compound, symmetry, system, functional, remark, result, experiment
hexagonal Ti2TaMoC4, "P6_3/mmc, No. 194", Cu in dilute solid solution, DFT (r2SCAN), -, copper heat of solution 2.72 eV; enthalpy of dissolution per Cu atom at saturation 2.72 eV; ΔV per Cu atom 8.9 Å^3; change in heat of solution ΔH_sol on going from the elemental reference to saturation 0.00 eV, -
TcGaGe, Cmcm, -, DFT (PBEsol), -, density 9.39 g/cm^3; ΔE vs. competing phases -13 meV per atom, -
orthorhombic V2TeO7, "P2_12_12_1, No. 19", -, DFT (r2SCAN), -, clamped-ion permittivity ε_∞ computed with the r2SCAN functional 4.19, -
K2BeTiO4, Pca21, (100) surface, r²SCAN+rVV10, -, γ_surf 0.63 J/m2, -
rhombohedral CeThO4, "R-3m, No. 166", -, DFT (r2SCAN), -, density 8.60 g/cm^3; atomization energy per atom 7.49 eV atom⁻¹, -
tetragonal KSm3Cu8Si6As2, "P4/mmm, No. 123", -, DFT (r2SCAN), 4f moments left out, net spin moment 0.00 μB/atom, -
tetragonal Sr2MgF6, "I4/mmm, No. 139", -, r²SCAN+rVV10, -, density 4.44 g/cm^3; ΔE vs. competing phases 56 meV per atom; atomization energy per atom 5.31 eV atom⁻¹, -
orthorhombic CaGe2O5, -, -, DD-r²SCANH with spin-orbit coupling, -, calculated E_gap 6.42 eV, -
U2Nb3Al2Si2, Pnma, -, DFT (r2SCAN), -, enthalpy of formation -0.39 eV atom⁻¹, -
triclinic Cu16Zn8GeSi8Te15S16, "P1, No. 1", -, r²SCANh, -, cell volume per atom 21.8 A^3/atom, -
orthorhombic CoAlO3, "Pna2_1, No. 33", -, DFT (r2SCAN), -, density 5.38 g/cm^3; ΔE vs. competing phases 90 meV per atom; atomization energy per atom 5.60 eV atom⁻¹, -
(011) triclinic Pb15RhS32 surface, "P1, No. 1", -, DFT (r2SCAN), -, γ_surf 0.30 J/m2, -
cubic Rb2PtI6, "Fm-3m, No. 225", -, DFT (r2SCAN), -, cell volume per atom 40.9 A^3/atom, volume = 39.20 Å³/atom (diffraction)
Ta3CdP2S2, P-3m1, -, DFT (r2SCAN), -, cell volume per atom 18.2 A^3/atom, -
triclinic Hf7TiO16, "P1, No. 1", interstitial Ni atom (Ni_i), "the study of a defect (r²SCAN, against HSE06's band edges)", -, "energy of formation of the defect with the Fermi energy at the gap centre, in the growth limit that favours it 1.45 eV; Ni_i formation energy (E_F at midgap, elemental Ni reference) 1.45 eV", -
orthorhombic Zn2Ga2O5, "Cmcm, No. 63", -, DFT (r2SCAN), -, enthalpy of formation -1.82 eV atom⁻¹, -
(001) monoclinic In(NO3)(OH)F surface, "C2/m, No. 12", atoms: as cut, "HSE06, as a correction to r²SCAN+rVV10", -, HSE06-calculated ionization energy (IE) 9.64 eV; EA (HSE06) 4.46 eV, -
NdCuO3, C2/m, -, DFT (r2SCAN), -, K_0 132 GPa, -
tetragonal Y10Pt5Bi, "P4/nbm, No. 125", -, DFT (r2SCAN), -, enthalpy of formation -1.03 eV atom⁻¹, -
triclinic Ta48MnSi15, "P1, No. 1", -, DFT (r2SCAN), -, net spin moment 0.00 μB/atom, -
monoclinic La2Hf2O7, "P2_1, No. 4", -, hybrid DFT (HSE06), -, enthalpy of formation -3.64 eV atom⁻¹, -
tetragonal WBO4, "I4_1/amd, No. 141", -, r²SCAN+U, -, cell volume per atom 8.9 A^3/atom, -
CrSiTeO8, C2221, -, r²SCANh, -, net spin moment 0.00 μB/atom, -
Ti3Al, I4/mmm, -, DFT (r2SCAN), -, net spin moment 0.00 μB/atom, -
monoclinic Rb4ZnTe5, "C2/c, No. 15", -, r²SCAN+rVV10, -, density 4.50 g/cm^3; atomization energy per atom 2.68 eV atom⁻¹, -
orthorhombic La2ZrS5, "Pnma, No. 62", -, r²SCAN+rVV10, -, enthalpy of formation -2.33 eV atom⁻¹, -
monoclinic Ba2MnO3, "C2/c, No. 15", -, r²SCAN+U, -, K_0 75 GPa, -
RbZrTi4NbSi10Sb2, Imm2, -, DFT (r2SCAN), -, calculated E_gap 0.00 eV, -
hexagonal Ni8Sn4AsTe7, "P6_3mc, No. 186", -, DFT (r2SCAN), -, density 7.58 g/cm^3; ΔE vs. competing phases 40 meV per atom; atomization energy per atom 3.66 eV atom⁻¹; electronic DOS g(E_F) 0.70 per eV per atom, -
hexagonal Al8CO4N4, "P6_3mc, No. 186", -, DFT (r2SCAN), -, enthalpy of formation -1.96 eV atom⁻¹, -
tetragonal Pd2Pt2Cu5Au11, "P4/mmm, No. 123", -, DFT (r2SCAN), -, cell volume per atom 15.6 A^3/atom, -
(11-2) monoclinic CaLaAlHfO6 surface, "Pc, No. 7", -, DFT (r2SCAN), -, γ_surf 1.44 J/m2, -